Task: estimate the r2SCAN result for a neutral V_N center (site 4 of 8) in monoclinic SnGe3Si2N8 [Pm, monoclinic] (28-atom cell) (remark: doubtful).
Answer: total spin magnetic moment of the cell 0.500 μB and largest single-site spin moment (m_max) 0.112 μB

Task: estimate the r2SCAN+D3(BJ) result for orthorhombic Ga3P2Sb [Imm2, orthorhombic].
Answer: computed electronic band gap 1.06 eV
Experiment gives Ga3P2Sb (alloy, F-43m) a band gap of 1.7 eV (film, spectroscopic ellipsometry).

Q: What does PBE give for a neutral As-on-P antisite in CuPt-ordered Ga2PAs [R3m] (28-atom cell, from the pure elements)?
A: The defect formation enthalpy ΔH_f is 0.08 eV.

Q: What does PBE give for hexagonal LiBa3Ru2O9 [P6_3/mmc, hexagonal] (remark: not the ground state; doubtful)?
A: The density of electronic states g(E) within roughly 0.4 eV on either side of the Fermi level is 0.374 states/eV per atom.

Task: estimate the MACE-MPA-0 (machine-learned potential) result for a (0 0 1) slab of eta-AuSn4 [Ccce, orthorhombic] (6.5 Å film).
Answer: surface formation energy 0.37 J/m2

Task: estimate the PET-OMat-S+D3(BJ) (machine-learned potential) result for monoclinic ordered Si1.5Ge1.5N4 [Pm, monoclinic].
Answer: formation energy referenced to the P63/m phases of Si3N4 and Ge3N4 14.46 meV per atom

Task: estimate the PBEsol result for a Mg_Lu center in trigonal LaY2LuO6 [P3m1, trigonal] (1 in 4).
Answer: total spin magnetic moment of the cell 0.997 μB and largest single-site spin moment (m_max) 0.159 μB

Task: estimate the PBEsol result for a (1 1 0) slab of tetragonal InLiO [P4/mmm, tetragonal] (8.6 Å film) (remark: doubtful: it includes the strain energy of another functional's geometry).
Answer: surface formation energy 0.55 J/m2

Q: What does GFN1-xTB (tight binding) give for cubic ordered GaAs0.75P0.25 [P-43m, cubic]?
A: The shear modulus (VRH average) is 29.39 GPa, the polycrystalline Young's modulus (Hill) is 75.92 GPa, the formation energy referenced to the F-43m phases of GaP and GaAs is -14.63 meV per atom, the Poisson's ratio ν_H in the Hill approximation is 0.291, the estimated Vickers hardness (empirical correlation) is 4.438 GPa and the isotropic aggregate V_P is 4.609 km s⁻¹.

Task: estimate the PBEsol+D3 result for In2TeS2 [Imm2].
Answer: density of electronic states g(E) within roughly 0.4 eV on either side of the Fermi level 0.171 states/eV per atom

Task: estimate the LDA result for a (0001) slab of trigonal WCoAl [P3_112, trigonal] (4.3 Å film).
Answer: average nearest-neighbour interatomic distance 2.428 Å, geometric slab thickness excluding atomic radii 2.853 Å and smallest interatomic separation 2.363 Å

Task: estimate the PBEsol result for a (11-20) slab of rhombohedral yttrium orthoaluminate [R-3c, rhombohedral] (7.9 Å film).
Answer: E_vac − E_CBM 2.49 eV